Calculated properties

V2O5 (space group Pmmn); HSE06; enthalpy of formation: -2.35 eV atom⁻¹; vs observed: formation enthalpy = -1551 kJ/mol (powder, 298 K, standard enthalpy quoted from the CRC Handbook)
monoclinic Sc7Ge2Te2 (space group C2/m, no. 12); r2SCAN; enthalpy of formation: -0.89 eV atom⁻¹
rhombohedral InGeSe (space group R-3m, no. 166); optB86b-vdW; enthalpy of formation: -0.32 eV atom⁻¹
Tb3Pt2Cd3 (space group P-62m); r2SCAN; enthalpy of formation: -0.88 eV atom⁻¹
ceria (CeO2); r2SCAN; enthalpy of formation: -3.72 eV atom⁻¹; vs observed: formation enthalpy = -1083 kJ/mol (298.15 K)
orthorhombic K2SbF5 (space group Cmcm, no. 63); r2SCAN; enthalpy of formation: -2.83 eV atom⁻¹
Zr4Ir (space group I4/m); r2SCAN; enthalpy of formation: -0.40 eV atom⁻¹
monoclinic SbB3O6 (space group C2, no. 5); r2SCAN; enthalpy of formation: -2.29 eV atom⁻¹
hexagonal Pr2IrSi3 (space group P6/mmm, no. 191); r2SCAN; enthalpy of formation: -0.96 eV atom⁻¹
hexagonal CaIn2P2 (space group P63/mmc, no. 194); r2SCAN+rVV10; enthalpy of formation: -0.77 eV atom⁻¹
C15 Laves phase CeIr2; r2SCAN; enthalpy of formation: -0.82 eV atom⁻¹
monoclinic Sr2BiRuO6 (space group C2/m, no. 12); r2SCAN; enthalpy of formation: -2.03 eV atom⁻¹
fluorite-type RaF2; r2SCAN+rVV10; enthalpy of formation: -4.11 eV atom⁻¹
cubic Mg16Al13 (space group I-43m, no. 217); r2SCAN; enthalpy of formation: 0.00 eV atom⁻¹
tetragonal SrNb4O6 (space group P4/mmm, no. 123); r2SCAN; enthalpy of formation: -2.64 eV atom⁻¹
antiperovskite Li3OBr (space group Pm-3m); r2SCAN; enthalpy of formation: -1.85 eV atom⁻¹
4H-SrMnO3 (space group P63/mmc, no. 194); PBE0; enthalpy of formation: -2.33 eV atom⁻¹
tetragonal AgIn3As2Te2 (space group P-4m2, no. 115); r2SCAN+rVV10; enthalpy of formation: -0.33 eV atom⁻¹
tetragonal ZnGa2GeAs4 (space group I-42m, no. 121); r2SCAN; enthalpy of formation: -0.34 eV atom⁻¹
orthorhombic Ca3Ag3Al8 (space group Immm, no. 71); r2SCAN; enthalpy of formation: -0.29 eV atom⁻¹
Zr8N5 (space group P-4m2); r2SCAN; enthalpy of formation: -1.52 eV atom⁻¹
BaZnO2 (space group P3121); r2SCAN+rVV10; enthalpy of formation: -2.31 eV atom⁻¹
wolframite NiWO4; HSE06; enthalpy of formation: -1.96 eV atom⁻¹; vs observed: formation enthalpy = -1.95 eV/atom (298 K, Kubaschewski's thermochemical tables)
Fe2AlGe (space group Fm-3m); r2SCAN; enthalpy of formation: 0.03 eV atom⁻¹
tetragonal CaCuF4 (space group I4/mcm, no. 140); r2SCAN+U+rVV10; enthalpy of formation: -3.10 eV atom⁻¹
βII-Li3VO4; r2SCAN; enthalpy of formation: -2.55 eV atom⁻¹
cubic CaMo2O4 (space group Fd-3m, no. 227); r2SCAN+U; enthalpy of formation: -2.35 eV atom⁻¹
tetragonal Ag2ZnSnS4 (space group I-42m, no. 121); r2SCAN; enthalpy of formation: -0.48 eV atom⁻¹
orthorhombic Ba2MnTe3 (space group Pnma, no. 62); r2SCANh; enthalpy of formation: -1.71 eV atom⁻¹
monoclinic Li2MnB5O10 (space group P21/c, no. 14); r2SCAN+U; enthalpy of formation: -2.53 eV atom⁻¹
MgNi2Si2 (space group I4/mmm); r2SCAN; enthalpy of formation: -0.40 eV atom⁻¹
cubic MgCr2O4 (space group Fd-3m, no. 227); PBEsol; enthalpy of formation: -2.24 eV atom⁻¹; vs observed: formation enthalpy = -1782.7 kJ/mol, or -2.6395 eV/atom (298 K)